Calculated properties

HSE06 predicts that orthorhombic Cu₂CdGeS₂Se₂ (Fmm2, orthorhombic) has a calculated smallest direct gap of 1.259 eV.
AM05 gives Al6P2AsSb3 (P3m1) (on the lattice of Ga6P2AsSb3) a calculated smallest direct gap of 0.381 eV.
GW (G0W0@r2SCAN) gives tetragonal AgGaSe₂ (P-4m2, tetragonal) (+2.4% [110] uniaxial strain, lateral dimensions fixed) a calculated smallest direct gap of 0.725 eV. In the lab, unstrained AgGaSe2 (I-42d) shows a band gap of 1.83 eV.
LDA predicts that trigonal Hf₂SnS₆ (P-3m1, trigonal) has a calculated smallest direct gap of 1.562 eV.
HSE06 predicts that cubic Cs₂KAlF₆ (Fm-3m, cubic) (in the Cs₂KSbF₆ lattice) has a calculated smallest direct gap of 7.555 eV.
r2SCAN predicts that TlNbO4 (Pnc2) has a calculated smallest direct gap of 2.500 eV.
HSE06 predicts that zincblende ZnSe (uniaxially strained by -1.5% along [111]) has a calculated smallest direct gap of 2.393 eV. Experiment gives unstrained ZnSe (F-43m) a band gap of 2.58 eV (298 K, direct).
DD-RSH-CAM predicts that rocksalt NaCl (ε_biax = +2.4% in the (110) plane) has a calculated smallest direct gap of 8.559 eV. As measured, unstrained NaCl (NaCl structure, Fm-3m) has a band gap of 8.6 eV.
M06-SX predicts that cubic Ba₂AlNbO₆ (Fm-3m, cubic) (uniaxially strained by +2% along [111]) has a calculated smallest direct gap of 4.981 eV.
TASK gives LaSi2NbO8 (I-4m2) (on the lattice of YSi2NbO8) a calculated smallest direct gap of 3.116 eV.
HSE06+D3(BJ) predicts that 3R-WS2 (R3m) (-1.2% biaxial strain in the (0001) plane) has a calculated smallest direct gap of 2.562 eV. As measured, unstrained WS2 (3R, R3m) has a smallest direct gap of 2.06 eV (77 K, A exciton transition energy, exciton binding not added).
r2SCAN+D3(BJ) gives orthorhombic CsRbTe₂ (Pmc2₁, orthorhombic) a calculated smallest direct gap of 1.344 eV.